{"compound": "Co1 Cu1", "space_group": "P-6m2", "method": "PET-OMat-S (machine-learned potential)", "remark": "without LO-TO splitting", "highest optical phonon frequency at Γ [cm⁻¹]": 262}
{"compound": "ideal β-cristobalite GeO2", "method": "GGA-PBE", "remark": "without LO-TO splitting", "highest optical phonon frequency at Γ [cm⁻¹]": 1054, "experimental value": "GeO2 (rutile-type, P42/mnm): highest zone-centre phonon = 873 cm⁻¹ (300 K, micro-Raman spectroscopy)"}
{"compound": "Al1 O8 Si2 Ta1", "space_group": "I-4m2", "method": "SevenNet-0 (machine-learned potential)", "remark": "without LO-TO splitting", "highest optical phonon frequency at Γ [cm⁻¹]": 1043}
{"compound": "wurtzite AlN", "system": "uniaxial [0001] strain of -0.8%", "method": "r²SCAN", "remark": "without LO-TO splitting", "highest optical phonon frequency at Γ [cm⁻¹]": 751, "experimental value": "AlN (F-43m): highest zone-centre phonon = 646 cm⁻¹ (film, infrared spectroscopic ellipsometry)"}